DFT results

At the OFR2 level, a tin atom occupying an aluminum lattice site (Sn_Al) (site 1 of 2) in monoclinic Al2TaNbO8 [Cm] (on 1 of 8 sublattice sites) (remark: doubtful) shows a net spin moment of the cell of 0.333 μB and a largest spin moment on one atom of 0.109 μB.

According to r2SCAN meta-GGA, a zinc atom occupying an aluminum lattice site (Zn_Al) in tetragonal Zr2InAl [P4/mmm] (on 1 of 8 sublattice sites) has a lattice constant a of 3.073 Å, a lattice constant c of 8.692 Å, a mean distance from the doped site to its 12 nearest neighbours of 2.995 Å and a change in volume per atom of -0.247 %.

At the RS-DDH level, a vanadium atom occupying a titanium lattice site in orthorhombic CaTiO3 [Pnma] (on 1 of 8 sublattice sites) (remark: doubtful) shows a calculated widest gap near the Fermi level of 2.546 eV. Experimentally, undoped CaTiO3 (Pnma) has a band gap of 3.4 eV.

According to r2SCAN meta-GGA, CuGa2AsSe2 [Cmc21] has a calculated smallest direct gap of 0.473 eV.

According to GW (G0W0 from r²SCAN), tetragonal Pb4MgTe3Se2 [I4mm] has a calculated band gap of 1.16 eV.

According to AM05, neutral fluorine at an interstitial site (F_i) in rhombohedral Lu6RuO12 [R-3] (38-atom supercell, referenced to the pure elements) (remark: doubtful: it includes the strain energy of another functional's geometry) has a defect formation energy of -1.18 eV.

At the DFT-LDA level, orthorhombic Hg3STe2 (100) [Imm2] (slab thickness = 4.5 Å) shows a surface energy of 0.23 J/m².

At the PET-OMAD-S (machine-learned potential) level, hexagonal TaMo3C2N2 [P-6m2] shows a lowest optical phonon at the zone centre (negative if imaginary) of 110.3 cm⁻¹.

According to DFT (PBEsol), a zirconium atom occupying a niobium lattice site (Zr_Nb) (site 2 of 2) in triclinic Nb2MoO8 [P1] (on 1 of 6 sublattice sites) (remark: doubtful) has a net spin moment of the cell of 0.161 μB and a largest spin moment on one atom of 0.024 μB.

At the DFT (PBEsol) level, a neutral Hf vacancy in SrHfO3 [R-3c] (30-atom cell, from the pure elements) (remark: doubtful: the cell's symmetry or starting geometry may have kept it from a lower structure) shows a defect formation energy of 17.02 eV.

According to SevenNet-l3i5 (machine-learned potential), a neutral Ga vacancy (site 2 of 6) in Ga6Al2NP7 [Pm] (32-atom cell, from the pure elements) has a defect formation energy of 3.06 eV.

According to vdW-DF-cx, the neutral rubidium vacancy (V_Rb) in monoclinic RbKSe5 [Cm] (28-atom supercell, referenced to the pure elements) (remark: doubtful: it includes the strain energy of another functional's geometry) has a defect formation energy of 3.07 eV.

At the r2SCAN meta-GGA level, a neutral barium antisite on the zirconium site (Ba_Zr) (site 2 of 3) in monoclinic Ba2Zr6O13 [C2/m] (supercell size: 42 atoms) shows a mean outward shift of the defect site's first shell of neighbours of 0.335 Å and a largest shift of a host atom of 0.755 Å.

At the DFT (PBEsol) level, triclinic Ca2AlGaO5 [P1] shows a volume of 11.7 Å³ per atom.

According to PET-OMat-S (machine-learned potential), BeHg2Te3 [P3m1] has an energy of formation of -0.14 eV per atom.

According to DFT (PBEsol), tetragonal Zr4CoPt [P4/mcc] has a lowest optical phonon at the zone centre (negative if imaginary) of 79.17 cm⁻¹.

At the DFT (PBEsol) level, cubic Ni3In [Pm-3m] shows a lattice constant a of 3.684 Å. Experimentally, it has a = 3.75 Å (powder).

At the DFT (PBEsol) level, the (11-20) surface of MgSc2Pd4Sn [R-3m] (4.6 Å film) (remark: doubtful) shows a density of states within about 0.2 eV of the Fermi level of 0.567 states/eV per atom.

At the HSE06 hybrid DFT level, a thallium atom occupying a potassium lattice site (Tl_K) in tetragonal KCuO [I4/mmm] (on 1 of 12 sublattice sites) shows a calculated widest gap near the Fermi level of 2.861 eV and a calculated gap between filled and empty levels of 2.861 eV.

At the HSE06 hybrid DFT level, tetragonal SrS3 (100) [P-421m] (slab thickness = 6.7 Å) shows a surface energy of 0.27 J/m².

At the DFT (PBEsol) level, a strontium atom occupying a cesium lattice site (Sr_Cs) in tetragonal CsZn4P3 [P4/mmm] (on 1 of 4 sublattice sites) (remark: doubtful) shows a substitution energy of -0.31 eV.

At the HSE06 hybrid DFT level, tetragonal ZrCoBC (100) [P4/nmm] (slab thickness = 5.0 Å) shows a calculated band gap of 0.00 eV.

According to DFT (PBEsol), the neutral molybdenum vacancy (V_Mo) in tetragonal MoPd3 [I4/mmm] (supercell size: 36 atoms) has a density of states within about 0.4 eV of the Fermi level of 0.777 states/eV per atom.

At the HISS level, Sc2CuGa3 [P3m1] shows a density of states within about 0.2 eV of the Fermi level of 0.150 states/eV per atom.